tetragonal BiTaO₄ (space group No. 115) by PBE0@PBE => theoretical energy gap 3.28 eV [measured: BiTaO4 (P-1): band gap 3.06 eV (powder, UV-vis diffuse reflectance)]
tetragonal LaY₄Cd₅ (space group No. 123), fixed LaY₄In₅ cell by TASK => D(E) averaged from about 0.2 eV below to about 0.2 eV above E_F 0.676 states/eV per atom
monoclinic Nb₁₀Mo (space group No. 12) by HSE06 => theoretical energy gap 0.00 eV
C11H15CuCl2N2O2 (space group P1) by rVV10 (remark: doubtful: the cell isn't fully relaxed; without LO-TO splitting) => highest optical phonon frequency at Γ 3389 cm⁻¹